First-principles data

formula & symmetry & case & theory & calculated energy gap [eV] & observed \\
\hline
Ge4Se3S & Cmc21 & - & PBE0@PBE & 1.91 & GeS0.25Se0.75 (alloy, Pnma): band gap 1.27 eV (nanostructure, diffuse reflectance) \\
Ca6SnGeO2 & P4/mmm & P4/mmm order with 33% unlike pairs & PBE+D3 & 0.00 & - \\
K₂BaSi₄ & #46 & (001) plane strained biaxially by +1.5%, remaining dimensions unchanged & HSEsol & 1.72 & - \\
BaSrHfTiO6 & P4/nmm & on the lattice of BaSrHfZrO6 & r2SCAN0 & 4.07 & - \\
CsKTe & F-43m & - & HSE06@PBE & 2.67 & - \\
h-ScN & P63/mmc & - & B3LYP & 1.91 & ScN (Fm-3m): band gap 0.9 eV \\
HfZrS₄ & - & two-dimensional structure & PBE & 1.25 & - \\
Ga2Al2PAs3 & P-4m2 & +0.5% biaxial strain in the (001) plane & PBEsol & 1.11 & - \\
H₄ScNF₄ & #140 & - & HSE06 & 8.22 & - \\
CsKFe4As4 & Cmmm & -2.25% uniaxial strain along [100], other dimensions held & PBEsol & 0.00 & - \\
wurtzite magnesium telluride & - & (101̄0) plane strained biaxially by +4.5%, remaining dimensions unchanged & RPBE & 1.96 & unstrained MgTe (β, wurtzite, P63mc): band gap 3.49 eV (direct) \\
Al4TeSe2S & P3m1 & - & GW (G0W0 from PBEsol) & 1.33 & - \\
B4 magnesium monosulfide & - & - & LDA & 3.21 & - \\
rock-salt LiBr & Fm-3m & - & HSE06 & 6.21 & band gap 7.6 eV (NaCl structure) \\
HfSnS₂Se₂ & - & two-dimensional structure, uniaxial strain of -2% in the sheet plane, transverse to the shortest primitive vector & HSE06 & 0.54 & - \\
Ga₂AlP₃ & #156 & [11̄00] axis strained by +2.4%, remaining dimensions unchanged & GW (G0W0 from PBE) & 2.03 & - \\